Task: estimate the MACE-MPA-0 (machine-learned potential) result for Al2 Ga1 Pt1 Sr2 [P-6m2].
Answer: C44 24.99 GPa, Hill-averaged Poisson ratio 0.288, longitudinal wave velocity of the polycrystalline aggregate 3.924 km/s, transverse acoustic velocity vT in polycrystalline form 2.142 km/s and Debye temperature ΘD from the average sound velocity 239.5 K

Q: What does MS2 give for Rh2PdAl [P4/mmm]?
A: The density of states within about 0.2 eV of the Fermi energy is 0.678 states/eV per atom and the mean magnitude of the group velocity on the Fermi surface is 4.746 10⁵ m/s.

Task: estimate the DFT-r2SCAN result for Ta2WSi6 [C222] (remark: without LO-TO splitting).
Answer: highest phonon wavenumber at q = 0 (without LO–TO splitting) 431 cm-1

Task: estimate the DFT-PBEsol result for ordered In0.2Al0.8P0.8As0.2 [R3m] (+2% [1-100] uniaxial strain, lateral dimensions fixed) (remark: without LO-TO splitting).
Answer: highest phonon wavenumber at q = 0 (without LO–TO splitting) 453 cm-1

Q: What does PET-OMat-S+D3(BJ) (machine-learned potential) give for As1 Br1 Cl2 [P1] (external pressure of 8 GPa) (remark: without LO-TO splitting)?
A: The highest phonon wavenumber at q = 0 (without LO–TO splitting) is 339 cm-1.

Task: estimate the DFT-r2SCAN result for ordered Si0.5Ge0.5O2 [C2221].
Answer: bulk modulus B0 17 GPa

Q: What does DFT-r2SCAN give for MgS [P42/mnm]?
A: The cell volume per atom is 23.6 Å^3/atom.
Experimentally, MgS (Fm-3m) has a volume of 17.61 Å³/atom (diffraction).

Task: estimate the BEEF-vdW result for BaAcO2I [I4mm].
Answer: theoretical bandgap 3.26 eV

Q: What does DFT-PBEsol give for Nb3 O6 W1 [R3]?
A: The theoretical bandgap is 0.00 eV.

Q: What does DFT-PBEsol give for Ca1 Cu4 La1 [Imm2]?
A: The density of states within about 0.2 eV of the Fermi energy is 0.563 states/eV per atom, the G_Hill is 24.33 GPa, the Young's modulus (Voigt–Reuss–Hill average) is 65.43 GPa, the Hill-averaged Poisson ratio is 0.345, the longitudinal wave velocity of the polycrystalline aggregate is 3.974 km/s and the transverse acoustic velocity vT in polycrystalline form is 1.934 km/s.

Task: estimate the MACE-MPA-0 (machine-learned potential) result for Al1 Ga1 O6 Zn3 [R3m].
Answer: C44 54.22 GPa, Hill-averaged Poisson ratio 0.358, longitudinal wave velocity of the polycrystalline aggregate 6.593 km/s, transverse acoustic velocity vT in polycrystalline form 3.104 km/s and Debye temperature ΘD from the average sound velocity 463.6 K

Q: What does DFT-PBEsol give for B2 RuAl [Pm-3m] (-0.75% biaxial strain in the (110) plane)?
A: The theoretical bandgap is 0.00 eV.
In experiments on unstrained RuAl (Pm-3m), the band gap is 0 eV (metallic, no gap).

Task: estimate the DFT (LDA) result for LaCo3Cu2 [P6/mmm].
Answer: density of states within about 0.4 eV of the Fermi energy 1.048 states/eV per atom, spin polarization ratio near the Fermi energy -55.36 % and largest on-site spin moment 1.294 μ_B

Task: estimate the DFT-PBEsol result for Hg5 Mg1 Se4 Te2 [P3m1].
Answer: C44 11.05 GPa, Hill-averaged Poisson ratio 0.370, longitudinal wave velocity of the polycrystalline aggregate 2.945 km/s, transverse acoustic velocity vT in polycrystalline form 1.337 km/s and Debye temperature ΘD from the average sound velocity 143.9 K

Q: What does DFT-HSE06 give for Ag2 Al1 [Cm]?
A: The cell volume per atom is 16.9 Å^3/atom.

Task: estimate the DFT-PBEsol result for Se2 Sn1 [Pbcn] (remark: without LO-TO splitting).
Answer: highest phonon wavenumber at q = 0 (without LO–TO splitting) 203 cm-1

Task: estimate the DFT-PBEsol result for B1 Rh2 Ru1 Zr1 [P4/mmm].
Answer: density of states within about 0.2 eV of the Fermi energy 0.585 states/eV per atom, G_Hill 123.6 GPa, Young's modulus (Voigt–Reuss–Hill average) 317.8 GPa, C11 475.6 GPa, C12 127.9 GPa and C13 136.3 GPa

Task: estimate the DFT-HSE06 result for Cs1 Mg1 N3 O6 [R3] (remark: without LO-TO splitting).
Answer: highest phonon wavenumber at q = 0 (without LO–TO splitting) 1504 cm-1

Q: What does DFT-PBEsol give for MgYNO [P4/mmm]?
A: The min. optical phonon freq. at Γ (imag. as negative) is -58.53 cm-1.

Task: estimate the DFT-r2SCAN result for ordered RbCl0.25Br0.75 [Pm-3m].
Answer: heat of formation -2.11 eV per atom

Q: What does DFT-PBEsol give for BaFeRhP2 [I-4m2] (-0.5% uniaxial strain along [001]) (remark: without LO-TO splitting)?
A: The highest phonon wavenumber at q = 0 (without LO–TO splitting) is 405 cm-1.

Task: estimate the PBEsol+SOC result for Au1 Ni1 Pt4 [P4/mmm].
Answer: magnetic moment per atom 0.20 μB/atom

Q: What does PBEsol+SOC give for S6 V1 Zr2 [P-31m]?
A: The magnetic moment per atom is 0.11 μB/atom.

Task: estimate the DFT-r2SCAN result for Ni1 Pt1 Si1 [P3m1] (uniaxially strained by +1.2% along [1-100]).
Answer: total EPC strength λ 0.243 and mean free path of electrons at room temperature 12.36 nm

Task: estimate the DFT-PBEsol result for Cu2 Mg1 Sc1 [Fm-3m] (-2% (111) biaxial strain) (remark: without LO-TO splitting).
Answer: highest phonon wavenumber at q = 0 (without LO–TO splitting) 296 cm-1

Q: What does optPBE-vdW give for Cd2 Cu1 Ti6 [Fmmm]?
A: The theoretical bandgap is 0.00 eV.

Task: estimate the DFT (LDA) result for Ge3 Pb1 [R3m].
Answer: heat of formation 0.16 eV per atom

Q: What does vdW-DF-C09 give for Bi1 Li1 Rb2 [Cmcm] (ε_biax = +2% in the (001) plane, all other strains zero) (remark: without LO-TO splitting)?
A: The highest phonon wavenumber at q = 0 (without LO–TO splitting) is 383 cm-1.

Q: What does PBEsol+DMFT give for Ca1 Nb2 O5 [Pmmn]?
A: The maximum PM-phase persistent d-shell moment is 0.104 μ_B and the maximum instantaneous local moment of a d shell is 1.461 μ_B.

Q: What does DFT-PBEsol give for Li1 Na1 Ra1 Se4 Sn1 [I-4] (uniaxially strained by +2.4% along [001])?
A: The cell volume per atom is 28.8 Å^3/atom.

Task: estimate the DFT-HSE06 result for Cu1 Nb3 Ru4 [I4/mmm] (-3.6% (001) biaxial strain).
Answer: cell volume per atom 14.3 Å^3/atom

Q: What does DFT-PBEsol give for Fe1 Ni1 V4 [P4/mmm]?
A: The magnetic moment per atom is 0.19 μB/atom.